Calculated properties

compound	space group	case	theory	remark	result	experiment
BeCd2Te3	P3m1, No. 156	(0001) in-plane biaxial strain of +2.4%, no out-of-plane cell relaxation	PBEsol+D3(BJ)	-	elastic strain energy 9.960 meV per atom; average in-plane stress (tensile positive) 2.317 GPa	-
ordered Cd0.2Zn0.8S	R3m, No. 160	under +3.6% shear between [0001] and [11-20]	Stillinger-Weber (force field)	-	elastic strain energy 2.132 meV per atom; shear stress 0.932 GPa	-
NiAu	P4/nmm, No. 129	under an applied pressure of 8 GPa	HSEsol	doubtful: the cells may be in different spin or electronic states, so their differences needn't come from the stated change	cell volume per atom 13.5 A^3/atom	-
Cu3Sc2AlO6	C2/m, No. 12	-	PET-MAD-S 1.6 (machine-learned potential)	-	isotropic average of the lattice thermal conductivity tensor at 300 K 19.26 W/(m·K); average lattice thermal conductivity of the isotopically pure crystal at 300 K 19.49 W/(m·K)	-
CaAg2Se4	I41/a	-	DFT (r2SCAN)	-	cell volume per atom 24.6 A^3/atom	-
AgIn2AsS2	I-4m2	at 4 GPa	hybrid DFT (HSE06)	-	cell length a 4.096 Å; unit-cell edge length c 17.52 Å; crystal density 5.384 g/cc; average nearest-neighbor distance ⟨d_NN⟩ 2.495 Å; d_min(S–first shell) 2.475 Å; longest S–neighbour distance in the first coordination sphere 2.511 Å	-
hexagonal Pd2Ge	-	biaxially strained by -3% in the (0001) plane	PET-OMat-S (machine-learned potential)	-	minimum optical phonon frequency ω_min at the Γ point (imaginary modes negative) 53.90 cm^-1	-
SiO2	C2, No. 5	biaxially strained by -1.6% in the (010) plane	DFT (r2SCAN)	-	computed E_g (direct) 6.468 eV	unstrained SiO2 (P42/mnm): optical gap = 8.75 eV (single crystal, 290 K, optical absorption threshold)